Crystal  Symmetry  Method  Remark  Result  lab value
Mo<sub>2</sub>RuTe<sub>4</sub>  P1  HSE  -  calculated least direct gap 0.70 eV; calculated band gap with spin-orbit coupling 0.36 eV  -
Sn<sub>2</sub>K<sub>2</sub>O<sub>3</sub>  R-3m  HSE06+D3  -  calculated least direct gap 1.54 eV; calculated band gap with spin-orbit coupling 1.44 eV; density 4.27 g/cm³; energy above competing phases 9 meV/atom  density = 3.98 g/cm³ (rhombohedral)
Ba2HfTiO6  Fm-3m  HSE  -  calculated least direct gap 4.03 eV; density 7.34 g/cm³; energy above competing phases 5 meV/atom  -
chalcopyrite GaLiTe<sub>2</sub>  -  HSE  -  calculated least direct gap 2.57 eV; calculated band gap with spin-orbit coupling 2.22 eV; density 4.59 g/cm³; energy above competing phases -36 meV/atom  band gap = 2.31 eV (chalcopyrite)
CdBeSi<sub>2</sub>P<sub>4</sub>  I-4  HSE  -  calculated least direct gap 2.06 eV; density 3.32 g/cm³  -
PbZn4Ti5O16  Cm  r2SCANh  -  calculated least direct gap 3.05 eV; calculated band gap with spin-orbit coupling 3.03 eV; density 5.50 g/cm³; energy above competing phases 83 meV/atom  -
perovskite VTbO<sub>3</sub>  Pnma  r2SCAN+U  4f levels left out  calculated least direct gap 1.41 eV  -
Zn3Te2S  Cc  HSE  -  calculated least direct gap 2.35 eV; calculated band gap with spin-orbit coupling 2.15 eV  -
Sn<sub>4</sub>Zn<sub>4</sub>O<sub>11</sub>  P1  r²SCAN  -  calculated least direct gap 2.05 eV  -
ordered InSb<sub>0.75</sub>As<sub>0.25</sub>  P-43m  HSE06+D3  -  calculated least direct gap 0.43 eV; calculated band gap with spin-orbit coupling 0.19 eV; density 5.87 g/cm³; energy above competing phases 17 meV/atom  -
Re<sub>2</sub>Pr<sub>3</sub>O<sub>9</sub>  P-1  HSE  4f levels left out  calculated least direct gap 1.26 eV; calculated band gap with spin-orbit coupling 1.15 eV  -
Ge<sub>2</sub>As<sub>2</sub>Se<sub>5</sub>  P-3m1  HSE  -  calculated least direct gap 0.74 eV  -
WTbO<sub>4</sub>Br  P-1  HSE  4f levels left out  calculated least direct gap 3.96 eV; calculated band gap with spin-orbit coupling 3.61 eV  -
natrotantite (Ta<sub>4</sub>Na<sub>2</sub>O<sub>11</sub>)  -  r²SCAN  -  calculated least direct gap 4.13 eV  smallest direct gap = 4.5 eV (powder, UV-vis diffuse reflectance)
ZnSr<sub>2</sub>N<sub>2</sub>  I4/mmm  HSE  -  calculated least direct gap 1.67 eV  -
Sr8Pa3IrF44  P1  HSE  -  calculated least direct gap 2.84 eV  -